First-principles data

- triclinic Y2Ga2AlInN6 (space group P1), +0.8% biaxial strain parallel to (001): PBE harmonic mean of the directional hole effective masses 1.562 m₀, strain energy E_s 1.365 meV atom⁻¹, average in-plane stress (tensile positive) 1.952 GPa
- cubic perovskite PbSnO3: LAK atomic volume 13.8 Å^3/atom; vs experiment: PbSnO3 (Fd-3m): volume = 15.39 Å³/atom (diffraction)
- InGa3N2As2 (space group Pm): SevenNet-l3i5 (machine-learned potential) bulk elastic modulus 65 GPa
- BiVTe4 (space group P2/m): PBE total magnetic moment per atom 0.15 μB/atom
- CuPt-ordered In2AsSb (space group R3m), shear strain of +3.6% between the [1-100] and [11-20] directions: r2SCAN strain energy E_s 3.359 meV atom⁻¹, σ_shear 0.962 GPa
- Au3In (space group Pm-3m): PBEsol mass per unit volume 16.35 g/cm^3, nearest-neighbor distance averaged over all atoms 2.938 Å, a 4.154 Å, minimum nearest-neighbour distance for Au 2.938 Å
- tetragonal Cu2BC2 (space group I4/mmm): SevenNet-l3i5 (machine-learned potential) (remark: doubtful: it relaxed to a cell whose proportions differ from the given one's by over 8%) E_form 0.90 eV atom⁻¹
- rhombohedral Sc2InGaSe6 (space group R3): PBEsol calculated VBM–CBM gap 1.05 eV
- hexagonal PdMnSi (space group P-62m): PBEsol total magnetic moment per atom 0.86 μB/atom
- HfRhGe (space group P-62m), +0.75% biaxial strain in the (0001) plane: r2SCAN near-Fermi-level density of states (DOS, window half-width ≈ 0.2 eV) 0.616 states/eV per atom, strain energy E_s 1.133 meV atom⁻¹, average in-plane stress (tensile positive) 1.618 GPa
- rhombohedral Ni6Al7In2 (space group R3), +2.4% axial strain along [1-100] at fixed cross-section: PBE calculated VBM–CBM gap 0.00 eV
- orthorhombic CrScF5 (space group Immm): RPBE (remark: doubtful: it includes the strain energy of another functional's geometry) E_form -3.08 eV atom⁻¹
- orthorhombic CuBiSCl2 (space group Cmcm), +2% axial strain along [100] at fixed cross-section: LDA strain energy E_s 1.983 meV atom⁻¹, tension-positive uniaxial stress 1.539 GPa
- monoclinic ZnInGaTe4 (space group C2), -3% biaxial strain parallel to (001): r2SCAN harmonic mean of the directional hole effective masses 0.228 m₀, strain energy E_s 14.95 meV atom⁻¹, average in-plane stress (tensile positive) -2.497 GPa
- orthorhombic MnNiS2 (space group Imma): MACE-MPA-0 (machine-learned potential) atomic volume 14.8 Å^3/atom
- trigonal WMoSTe3 (space group P3m1): HSEsol calculated E_g (direct) 1.042 eV
- orthorhombic Al4P2BiSb (space group Pmm2), uniaxially strained by -2.4% along [010]: PBEsol calculated VBM–CBM gap 0.00 eV
- tetragonal VMoN2 (space group P4/mmm): r2SCAN (remark: doubtful) atomic volume 9.7 Å^3/atom
- rhombohedral SrHfC3N6 (space group R3), shear strain of +2.25% between the [0001] and [1-100] directions: PBEsol calculated VBM–CBM gap 3.54 eV
- Al4NPAs2 (space group R3m): PBE atomic volume 19.4 Å^3/atom
- AuPd9In2 (space group Cmmm), at 6 GPa: r2SCAN atomic volume 15.4 Å^3/atom
- Fe9PtPd2 (space group Cmmm): PBEsol calculated VBM–CBM gap 0.00 eV
- hexagonal SiGe3 (space group P-6m2), uniaxially strained by -1% along [1-100]: AM05 (remark: doubtful: the gap is so narrow that the bands may be crossed or inverted) calculated E_g (direct) 0.260 eV
- monoclinic KNaH4N2 (space group Pm), under 1.5 GPa pressure: r2SCAN atomic volume 11.0 Å^3/atom
- β-Ge3N4 (space group P63/m), -0.75% biaxial strain parallel to (0001): PBEsol lattice strain Δd/d_0 of the (0001) planes 0.361 %
- hexagonal NiS, uniaxially strained by +1% along [1-100]: LDA (remark: doubtful) ⟨v_F⟩ 3.576 10⁵ m/s
- hexagonal Cu2PBr (space group P-6m2), under 6 GPa pressure: LDA near-Fermi-level density of states (DOS, window half-width ≈ 0.4 eV) 0.322 states/eV per atom
- hexagonal AlNbSe2Te2 (space group P-6m2): LDA near-Fermi-level density of states (DOS, window half-width ≈ 0.2 eV) 1.125 states/eV per atom
- monoclinic LiFeP2O7 (space group P21), uniaxially strained by -2% along [001]: PBE (remark: not the ground state) total magnetic moment per atom 0.45 μB/atom
- tetragonal AgLi3H8N4 (space group I-4): vdW-DF-C09 (remark: doubtful: it includes the strain energy of another functional's geometry) E_form -0.48 eV atom⁻¹
- wurtzite ZnS, (0001) plane strained biaxially by +2.4%, remaining dimensions unchanged: PBE+D3 strain energy E_s 10.90 meV atom⁻¹, average in-plane stress (tensile positive) 4.147 GPa
- tetragonal Y2Ga2AlN5 (space group I4mm), constrained to the Sc2Ga2AlN5 lattice: PBE nearest-neighbor distance averaged over all atoms 2.012 Å, mean distance between the yttrium site and the 6 closest atoms 2.248 Å